Simulation summary

According to PBEsol, rutile-type CaBr2 [P42/mnm] (-2% uniaxial strain along [110]) (remark: without LO-TO splitting) has a highest optical phonon frequency at Γ of 212 cm⁻¹.
According to PBE, YScInN3 [Imm2] (remark: doubtful) has a directional harmonic mean hole mass ⟨1/mh*⟩⁻¹ of 0.646 m0.
According to HSE06@PBE, an isolated sheet of Sb2SeTe2 (isotropic in-plane strain of +1.6%) (remark: doubtful) has a VBM depth below vacuum of 5.18 eV.
At the r2SCAN level, W2TiMoSe8 [Pmm2] shows a calculated energy band gap of 0.00 eV.
According to r2SCAN, Pb2Cd2SnSe5 [R3m] has a directional harmonic mean hole mass ⟨1/mh*⟩⁻¹ of 0.286 m0.
According to PBEsol, ordered Si0.5Ge0.5 [I-4m2] (+3% axial strain along [110] at fixed cross-section) has a calculated direct band gap of 0.342 eV.
At the LDA (VWN) level, InBi [Pmmn] shows a calculated energy band gap of 0.00 eV.
According to PBEsol, RuPbS4 [Cmmm] (P = 2.5 GPa) has a unit-cell edge length a of 8.005 angstrom, a b of 8.104 angstrom, a length of lattice vector c of 3.850 angstrom, a calculated density of 5.804 g/cm³, an average nearest-neighbor distance ⟨dNN⟩ of 2.370 angstrom and an average of the 6 shortest interatomic distances from the Pb site of 2.619 angstrom.
According to r2SCAN, Te [Pm-3m] has a unit-cell edge length a of 3.187 angstrom, a calculated density of 6.548 g/cm³ and an average nearest-neighbor distance ⟨dNN⟩ of 3.187 angstrom. When Te (hexagonal-rhombohedral, metallic, P3121) is measured, the density is 6.24 g/cm³.
According to PBE, ordered Sn0.25Si0.25Ge0.5 [P-4m2] (uniaxial strain ε = +2.4% along [001]) has a volume of 26.0 Å³ per atom.
At the PBE level, LuBi2N3 [Immm] shows a volume of 16.0 Å³ per atom.
According to PBE, rutile MoO2 [P42/mnm] has a unit-cell edge length a of 4.668 angstrom, a length of lattice vector c of 3.196 angstrom, a calculated density of 6.100 g/cm³ and an average nearest-neighbor distance ⟨dNN⟩ of 2.013 angstrom. In the lab, it shows a = 4.847, c = 2.814 Å (diffraction). In the lab, MoO2 (P21/c) shows a density of 6.47 g/cm³ (given as specific gravity).